First-principles data

1. AlLiF4 in C2/c, monoclinic: r2SCAN, of the electrons alone, at long wavelengths refraction index 1.354, refractive index anisotropy (Δn) 0.014
2. Cs2PoSeS in Imm2, orthorhombic: PBEsol net magnetic moment μ 0.00 μ_B/atom
3. LaAc3Ni2Pd2 in Pmm2: isotropic Eliashberg theory in PBEsol isotropic Migdal–Eliashberg critical temperature 0.5 K
4. antiperovskite InNd3C(1 0 0) surface: r²SCAN E_surf 0.94 J/m2
5. KAsH2 in Imm2, orthorhombic: HSE06 theoretical Eg 2.49 eV
6. BiAcI in Cmcm, orthorhombic: r2SCAN+rVV10 V/N 39.0 A^3/atom
7. NaAuSe in Cmcm: HSE06 theoretical Eg 2.46 eV
8. scheelite-type WPbO4: r²SCAN electron effective mass 1.12 m₀
9. Al5W in P6_322, hexagonal: phonons alone in PBEsol, at 300 K electron mean free path at 300 K 22.8 nm
10. olivine Mg2GeO4, temperature: 300, bands: hse06, carriers: electrons, doping: 19: strained cells' stresses (r2SCAN) longitudinal elastic stiffness given to AMSET 223 GPa
11. Pb3Li13 in R-3m, rhombohedral: r²SCAN density 3.95 g/cc, cohesive energy Ec 2.13 eV/atom, density of states at the Fermi level 0.27 per eV per atom
12. BaY2NiO5 in Immm: r2SCAN+U V/N 13.7 A^3/atom; vs lab value: volume 13.65 Å³/atom (diffraction)
13. LuLi3F6 in C2/m, monoclinic: r²SCAN electronic part of the relative permittivity (εel) 2.11
14. Ag4Tl3 in R-3m: r²SCAN density 10.90 g/cc, energy above the lowest-energy combination of other phases 104 meV atom⁻¹, cohesive energy Ec 2.43 eV/atom, density of states at the Fermi level 0.28 per eV per atom
15. SrAuN in Pnma: r2SCAN+rVV10 net magnetic moment μ 0.00 μ_B/atom
16. Ge2P2S6 in C2/m, monoclinic: r²SCAN ε∞ (r2SCAN) 7.64
17. Hg2CaSr in Fm-3m, cubic, wavelength: 633, thickness: 10: PBEsol yellowness (b*) 6, chroma C* 6, solar absorptance of a flat surface 28 %, visible light transmittance of a film 10 nm thick 43 %, hyperbolic bandwidth 0.00 eV, reflectance difference between polarizations at 633 nm 0 points
18. LaSeCl in Pnma, orthorhombic: HSE06 theoretical minimum direct energy gap 2.09 eV
19. TiAs in Fm-3m: PBEsol with the coupling to phonons γ 6.18 mJ/(mol K²)
20. BrCl6 in P622: r2SCAN+rVV10 net magnetic moment μ 0.00 μ_B/atom
21. AlNdO3 perovskite in R-3c, rhombohedral: r²SCAN density 6.86 g/cc, energy above the lowest-energy combination of other phases -74 meV atom⁻¹; vs lab value: density 6.89 g/cm³ (perovskite, from unit-cell volume)
22. Na4BN5 in P2/m, monoclinic: HSE06 theoretical minimum direct energy gap 3.18 eV
23. CuNaTe in P4/nmm, tetragonal: r2SCAN+rVV10 V/N 22.1 A^3/atom; vs lab value: volume 22.73 Å³/atom (diffraction)
24. Au3KS2 in P6_3/mmc, hexagonal: HSE06 theoretical Eg 1.82 eV